{"compound": "sphalerite zinc selenide", "method": "r2SCAN", "volume per atom [A^3/atom]": 23, "measured": "volume 22.55 Å³/atom (diffraction)"}
{"compound": "Na2B8O13 (disodium octaborate)", "space_group": "P21/c", "method": "rev-vdW-DF2", "volume per atom [A^3/atom]": 10, "measured": "volume 10.60 Å³/atom (diffraction)"}